DFT results

ordered Ge0.25Si0.75O2 (Cmmm), B_Si defect (site 2 of 2), 1 out of 6 | DFT-PBE | energy of substitution 4.38 eV
NbAs2(100) (C2/m), 16.4 Å thin film | DFT (LDA) | electron work function 5.00 eV
CrPS4 (C2/m), atomically thin sheet, 1 monolayer | rev-vdW-DF2 | E_vac − E_CBM 5.19 eV
Zr3Ga2 (P4/mbm) | DFT (LDA) | density of states within about 0.2 eV of the Fermi energy 1.097 states/eV per atom
RuIr (Pmmn) | DFT-PBE | atomic volume 14.1 Å^3/atom
MgVAsO6 (Cm) | DFT-PBEsol | electron effective mass 2.89 m_0
LaCu2Ge2 (I4/mmm) | DFT-PBEsol | atomic volume 17.6 Å^3/atom
PtZnSn2 (P-3m1) | PET-OMAD-S (machine-learned potential) | atomic volume 20.8 Å^3/atom
HfZrTi2O8 (I-4), neutral Zr-on-Ti antisite (site 2 of 2), 24-atom cell | DFT-PBE | mean radial displacement of the defect's first coordination shell (positive outward) 0.143 Å | largest atomic shift in the host crystal 0.165 Å
Pt3S2Se4 (C2/m), V_S (q = 0) defect, 27 atoms/cell | DFT-PBEsol | density of states within about 0.4 eV of the Fermi energy 0.297 states/eV per atom
Pd4Se(001) (P-42_1c), 8.5 Å thin film | DFT-PBEsol | electron work function 4.83 eV
SnGe (P63mc) | DFT (LDA) | unit-cell parameter a 4.270 Å | unit-cell parameter c 7.030 Å | calculated density 5.726 g/cc | average nearest-neighbor distance ⟨dNN⟩ 2.618 Å | minimum pair distance r_min (H atoms omitted) 2.618 Å
Au4Ag, (001)-oriented slab, slab thickness ca. 7 Å, Miller indices {110} referred to the underlying cubic lattice | DFT-PBEsol | density of states within about 0.2 eV of the Fermi energy 0.281 states/eV per atom
ordered CdS0.5Se0.5(11-20) (R3m), 4.3 Å thin film | DFT-PBE | E_vac − E_CBM 3.88 eV
Sc2CN (P4/mmm) | DFT-PBEsol | density of states within about 0.2 eV of the Fermi energy 0.438 states/eV per atom | Fermi-surface average of vF 5.276 10⁵ m/s
Ge (P63/mmc), (10-10) surface, 10.3 Å film | SCAN (remark: doubtful: the cells may differ in a second way, such as a distortion that only some of them made, so their differences needn't come from the stated change) | density of states within about 0.2 eV of the Fermi energy 0.313 states/eV per atom
hexagonal ZnSe, In_Zn defect, 1 out of 18 | DFT-PBEsol | unit-cell parameter a 4.012 Å | unit-cell parameter c 6.591 Å | average distance from the dopant site to its 4 nearest neighbors 2.684 Å | relative change in mean atomic volume 2.446 %
ordered Ta0.5Nb0.5N(11-20) (P-6m2), 7.3 Å thin film | vdW-DF-cx | electron work function 3.95 eV
Ni (Fm-3m) | DFT-PBE | atomic volume 10.9 Å^3/atom [experiment: volume 10.94 Å³/atom (diffraction)]
WAs2(100) (C2/m), 4.0 Å thin film | DFT-PBE | density of states within about 0.2 eV of the Fermi energy 0.615 states/eV per atom
SnSi7Ge3C5 (Cm) | DFT (LDA) | density of states within about 0.4 eV of the Fermi energy 0.141 states/eV per atom | isotropic shear modulus μ (Hill approximation) 79.63 GPa | VRH Young's modulus 199.0 GPa | highest phonon frequency at q = 0 for the cell used in the calculation 726.9 cm-1 | Voigt-Reuss-Hill Poisson ratio ν_VRH 0.249 | longitudinal wave speed cL in a polycrystal 7.367 km/s
MnP-type MoAs(100), 9.1 Å thin film | DFT-PBE | density of states within about 0.2 eV of the Fermi energy 0.814 states/eV per atom
Cu2TlS2(101) (I4/mmm), 10.7 Å thin film | WC | electron work function 5.31 eV
TaNb2C3 (I4/mmm), (001) surface, 20.0 Å film | DFT (LDA) | density of states within about 0.2 eV of the Fermi energy 0.318 states/eV per atom